Calculated properties

## Sr2NiO3 (Immm)
HSE06 results
calculated smallest valence-to-conduction band gap at the same k-point: 2.814 eV
largest local spin magnetic moment μ_spin: 0.000 Bohr magnetons

## In2Ga2STe3 (P3m1, No. 156)
r2SCAN+D3(BJ) results
calculated smallest valence-to-conduction band gap at the same k-point: 0.655 eV

## HgBe4Se2Te3 (R3m, No. 160)
HISS results
calculated smallest valence-to-conduction band gap at the same k-point: 1.295 eV
hole eff. mass (directional harmonic avg.): 0.360 m0

## Y7InO12 (Pm, No. 6)
HSE06 results
calculated smallest valence-to-conduction band gap at the same k-point: 3.973 eV

## In3Ga3AlSb7 (R3m, No. 160)
HSE06 results
calculated smallest valence-to-conduction band gap at the same k-point: 0.351 eV

## B4N2PAs (P3m1), at 12 GPa
HISS results
remark: doubtful
calculated smallest valence-to-conduction band gap at the same k-point: 1.350 eV

## Zn2PN3 (Cmc2_1, No. 36)
LDA results
calculated smallest valence-to-conduction band gap at the same k-point: 3.456 eV

## Ca6ZrSe8 (Fm-3m)
LDA results
calculated smallest valence-to-conduction band gap at the same k-point: 1.519 eV

## spinel ZnGa2O4 (Fd-3m), at 6 GPa
GLLB-SC results
calculated smallest valence-to-conduction band gap at the same k-point: 5.043 eV

## 2H delafossite AgAlO2
WC results
calculated smallest valence-to-conduction band gap at the same k-point: 2.530 eV

## CaPbSe2 (R-3m, No. 166)
WC results
calculated smallest valence-to-conduction band gap at the same k-point: 1.280 eV

## Ag2GeS3 (Cmc2_1, No. 36)
HSE06 results
calculated smallest valence-to-conduction band gap at the same k-point: 1.854 eV
experimental value: smallest direct gap = 2.13 eV (powder, UV-vis diffuse reflectance)

## KPtO6I (P312, No. 149)
DD-RSH-CAM results
calculated smallest valence-to-conduction band gap at the same k-point: 5.861 eV

## SrCaHf2N4 (P4mm, No. 99)
vdW-DF2 results
calculated smallest valence-to-conduction band gap at the same k-point: 1.855 eV

## La2Hf2O7 (C2/m, No. 12), on the lattice of La2Ti2O7
HSE06 results
calculated smallest valence-to-conduction band gap at the same k-point: 5.410 eV

## ScGa2AlN4 (P3m1, No. 156), -4.5% biaxial strain in the (0001) plane, other dimensions held
HSE06 results
calculated smallest valence-to-conduction band gap at the same k-point: 4.231 eV